Simulation summary

Ni2RhAl3 (P4/mmm) by r2SCAN meta-GGA -> mean atomic volume 12 Å^3/atom
LiMgBO3 (C2/c) by PBE0 -> mean atomic volume 9 Å^3/atom
Tl2BaSe2 (P-3m1) by r2SCAN meta-GGA -> mean atomic volume 36 Å^3/atom
Nb2CrAu2 (I4/mmm) by r2SCAN meta-GGA -> mean atomic volume 16 Å^3/atom
KFePdF6 (F-43m) by r2SCAN+U -> mean atomic volume 15 Å^3/atom
BaLuCuTeS2 (Cmcm) by HSE06 hybrid DFT -> mean atomic volume 27 Å^3/atom
CsLuF4 (P63/mmc) by HSE06 hybrid DFT -> mean atomic volume 18 Å^3/atom
Ca2CoAlO5 (C2) by r2SCAN meta-GGA -> mean atomic volume 12 Å^3/atom
Cs5AuTe2 (R-3m) by DFT (PBE) -> mean atomic volume 62 Å^3/atom
ordered In0.75Ga0.25P (P-43m) by r2SCAN meta-GGA -> mean atomic volume 24 Å^3/atom
FeCl3 (P-1) by r2SCAN+rVV10 -> mean atomic volume 23 Å^3/atom; vs experimental value: FeCl3 (R-3): volume 23.12 Å³/atom (diffraction)
MnRh2P (Fm-3m) by r2SCAN meta-GGA -> mean atomic volume 13 Å^3/atom
Li3AlTiO5 (Pna21) by r2SCAN meta-GGA -> mean atomic volume 11 Å^3/atom
Li2CuGaP2 (I-42d) by r2SCAN+rVV10 -> mean atomic volume 15 Å^3/atom
Cs6GaSb3 (P21/m) by DFT (PBE) -> mean atomic volume 47 Å^3/atom; vs experimental value: volume 44.01 Å³/atom (diffraction)
FeHfTaO6 (P-421m) by DFT (PBE) -> mean atomic volume 12 Å^3/atom